DFT results

According to r2SCAN+D4, Zr4N3Cl2 (P-3m1) has a formation energy from the elements of -1.98 eV atom⁻¹.
At the HSE06 hybrid DFT level, MgCdS2 (P3m1) shows a computed energy band gap of 2.91 eV.
At the r2SCAN meta-GGA level, orthorhombic Ge$_3$InKSi$_2$ (No. 36) shows a magnetic moment per atom of 0.00 Bohr magnetons per atom.
According to r2SCAN meta-GGA, orthorhombic IrPS (No. 29) has a B$_0$ of 201 GPa.
According to r2SCAN meta-GGA, tetragonal Au$_3$ReTa$_2$ (No. 129) has a decomposition energy ΔE$_d$ (compound minus competing phases) of 90 meV per atom and a Fermi-level density of states of 0.44 per eV per atom.
At the r2SCAN+rVV10 level, monoclinic Li$_2$MgSnTe$_4$ (No. 6) shows a formation energy from the elements of -0.67 eV atom⁻¹.
According to r2SCAN+U, with HSE06's ε∞, trigonal ordered Ba$_{0.25}$Sr$_{0.75}$MnO$_3$ (No. 164) has a max. Gamma-point phonon frequency (incl. LO/TO splitting) of 812 1/cm and a maximum principal refractive index n$_{max}$ of 2.50.
According to r2SCAN+rVV10, chalcopyrite CuGaTe$_2$ (No. 122) has a magnetic moment per atom of 0.00 Bohr magnetons per atom.
According to r2SCAN meta-GGA, orthorhombic B$_6$NbV$_4$ (No. 65) has a B$_0$ of 289 GPa.
At the phonons alone in r2SCAN, at 300 K level, trigonal Mo$_2$Tc (No. 164) shows an electron mean free path λ at 300 K (r2SCAN) of 2.2 nm.
According to r2SCAN+rVV10, cubic AsAuBaSr (No. 216) has a mass density of 7.08 g/cm³, a decomposition energy ΔE$_d$ (compound minus competing phases) of 44 meV per atom and a cohesive energy of the solid of 3.86 eV atom⁻¹.
According to r2SCAN+U, layered LiCoO2 (R-3m) (temperature: 300) has a r²SCAN+U Boltzmann transport lattice thermal conductivity κ$_{lat}$ along [001] at 300 K of 8.27 W/mK. In the lab, it shows a thermal conductivity of 4 W/(m K) (polycrystal, 280 K, steady-state).
At the r2SCAN, from the Fermi surface level, monoclinic As$_4$CsHf$_2$Te$_4$Zr$_4$ (No. 10) shows an average plasma frequency of 2.70 eV.
At the r2SCAN meta-GGA level, the (100) surface of Ag2Au3 (P4/m) shows a specific surface energy of 1.10 J/m2.
According to HSE06 hybrid DFT, tetragonal Al$_2$Mg$_2$N$_4$Sr (No. 83) has a static k value of 17.3.
According to HSE06 hybrid DFT, LaTaO4 (Cmc21) has a computed energy band gap of 4.95 eV.